First-principles data

Eu2MgPBr3 (space group P-3m1); r2SCAN+rVV10; calculated smallest valence-to-conduction band separation at the same k-point: 0.19 eV
Li₂CdPb (space group Fm3̄m); DFT (r2SCAN); average volume per atom: 19.6 Å³ per atom; vs experimental value: volume = 18.71 Å³/atom (diffraction)